Calculations on Ga2AlSb3 in P3m1, No. 156 with DFT-r2SCAN yield a lattice constant a of 4.351 Å, a lattice constant c of 10.64 Å, a density of 5.059 g/cm³, a mean distance to the nearest neighbour of 2.659 Å and a shortest distance between two atoms of 2.653 Å.
Calculations on Al4As3Sb in Amm2, No. 38 with DFT-PBE yield a lattice constant a of 4.144 Å, a lattice constant b of 8.289 Å and a lattice constant c of 11.71 Å.
With DFT-PBEsol, we obtain for a phosphorus-on-oxygen substitution (P_O) (site 2 of 3) in CO2 in Ima2, No. 46 (6.25% P) a lattice constant a of 8.564 Å, a lattice constant b of 6.779 Å, a lattice constant c of 4.029 Å, a mean distance from the doped site to its 2 nearest neighbours of 1.877 Å and a change in volume per atom of 5.117 %.
When BaSnF4 (P4/nmm) is measured, a = 4.352 Å (298 K, neutron powder diffraction) and the density is 5.15 g/cm³ (tetragonal, X-ray density). Calculations on BaSnF4 in P4/nmm, No. 129 with rev-vdW-DF2 yield a lattice constant a of 4.392 Å, a lattice constant c of 10.83 Å, a density of 5.279 g/cm³, a mean distance to the nearest neighbour of 2.344 Å and a mean spacing of the layers of 10.83 Å.